Calculated properties

| crystal | symmetry | case | method | remark | result | experiment |
|---|---|---|---|---|---|---|
| CrSc3O6 | R-3, no. 148 | - | r²SCANh | in its own antiferromagnetic order | magnetic moment per atom 0.00 μB/atom | - |
| Hg6Cs2S7 | P42nm, no. 102 | - | PBE | - | formation enthalpy -0.42 eV/atom | - |
| LiBaB9O15 | R-3c | - | B3LYP | - | formation enthalpy -2.78 eV/atom | - |
| wurtzite ZnO | P63mc | - | HSE06+D3 | - | highest zone-centre mode frequency (LO/TO splitting included) 601 cm⁻¹ | zone-centre LO phonon 72 meV (hexagonal, 300 K) |
| orthorhombic Sb2Se3 | - | - | vdW-DF2 | - | calculated band gap E_g 0.77 eV | band gap 1.2 eV (orthorhombic) |
| LiN3 | C2/m, no. 12 | - | SCAN | - | mean atomic volume 10.6 Å³/atom | - |
| C11b CuHf2 | - | - | PET-OMat (a learned potential that was trained on PBE), at its own relaxed structure and not DFT's | - | mean atomic volume 18.7 Å³/atom | volume 18.64 Å³/atom (diffraction) |
| KOH | P21/c | - | PBE | - | calculated direct band gap 3.68 eV | - |
| IrZr | Pm-3m, no. 221 | - | r²SCAN+D4 | - | a-axis length 3.285 Å | a = 3.318 Å (B2) |
| PbBiO2Cl | Cmcm | - | vdW-DF3-opt2 | - | formation enthalpy -1.44 eV/atom | - |
| orthorhombic K3SbS4 | - | - | vdW-DF-cx | - | formation enthalpy -0.95 eV/atom | - |
| anatase TiO2 | I41/amd, no. 141 | - | r2SCAN | the highest polar mode's | zone-center TO phonon frequency 424 cm⁻¹ | - |
| CsCl-type IrLu | - | - | B3LYP | - | mean atomic volume 19.4 Å³/atom | volume 18.46 Å³/atom (diffraction) |
| VAlTe2O8 | P21/c, no. 14 | - | BEEF-vdW | - | calculated direct band gap 2.83 eV | band gap 2.9 eV (UV-vis diffuse reflectance) |
| FeB-type TiSi | Pnma, no. 62 | - | BLYP | - | mean atomic volume 15.5 Å³/atom | - |
| CdI2-type MnI2 | - | cell and atomic positions from r²SCAN+U+rVV10 | r²SCANh | - | calculated band gap E_g 3.16 eV | MnI2 (P-3m1): band gap 4.4 eV (film, 1 layer, scanning tunnelling microscopy and spectroscopy) |
| rock-salt NaBr | Fm-3m | - | HSE06 | - | ion-clamped dielectric constant 2.69 | electronic permittivity 2.59 |
| Nd2Te3 | Pnma, no. 62 | - | HSEsol | 4f levels left out | calculated direct band gap 0.24 eV | Nd2Te3 (Th3P4 type, I-43d): band gap 0.6 eV |
| orthorhombic TiYO3 | - | - | rev-vdW-DF2 | - | μ_spin(Ti) 0.62 μB | ordered moment 0.77 μB (powder, for Ti, low temperature, neutron diffraction) |
| fluorite-type HgF2 | - | - | OFR2 | - | a-axis length 5.530 Å | a = 5.54 Å (fluorite type) |
| spherocobaltite (CoCO3) | - | - | MS2, Reuss's bound, as under hydrostatic pressure | - | bulk elastic modulus 126 GPa | bulk modulus 125 GPa (calcite structure, powder, 300 K, high-pressure energy-dispersive XRD) |
| cubic Laves phase LaAl2 | Fd-3m | - | r²SCAN0 | - | formation enthalpy -0.61 eV/atom | formation enthalpy -151 kJ/mol (cubic, 298 K) |
| CdCl2-type CoCl2 | - | cell and atomic positions from r²SCAN+U+rVV10 | PBE0 | - | calculated band gap E_g 5.00 eV | optical gap 3.35 eV (single crystal, charge-transfer absorption edge) |
| SrHI3O9 | P21/c, no. 14 | - | rev-vdW-DF2 | - | formation enthalpy -0.97 eV/atom | - |
| perovskite CaCsCl3 | - | - | revPBE+D3 | - | mean atomic volume 32.0 Å³/atom | - |
| rock-salt FeO | - | - | optB86b-vdW | - | μ_spin(Fe) 3.28 μB | ordered moment 4.03 μB (for Fe, for the composition Fe₀.₉₉O, at 8 K, by neutron diffraction, on a powder) |
| SnGeS3 | P21/c, no. 14 | - | HSE06+D3 | - | a-axis length 7.125 Å; unit-cell parameter b 9.931 Å; cell parameter along the c axis 6.810 Å; unit-cell angle β 105.33 ° | b = 10.22, c = 6.873 Å (on the paper's own axes) |
| Ba4Ge3S9Cl2 | P63 | on the r2SCAN+rVV10 structure | G₀W₀@r²SCAN, plus r²SCAN's shift by spin-orbit coupling | - | calculated band gap E_g 4.47 eV | band gap 2.91 eV (hexagonal) |
| orthorhombic FeLaO3 | - | - | revPBE | - | mean atomic volume 12.7 Å³/atom | volume 12.10 Å³/atom (50 K, diffraction) |
| NiTa2O6 | P42/mnm | on the r2SCAN+U structure | HSE06 | - | calculated direct band gap 4.51 eV | - |
| L21 MnCo2Ge | - | - | r²SCAN+D4 | - | magnetic moment per atom 1.25 μB/atom | saturation moment per atom 1.23 μB (Heusler) |
| InHg7S6Cl5 | P-1, no. 2 | - | MS2 | - | mean atomic volume 26.1 Å³/atom | volume 25.02 Å³/atom (293 K, diffraction) |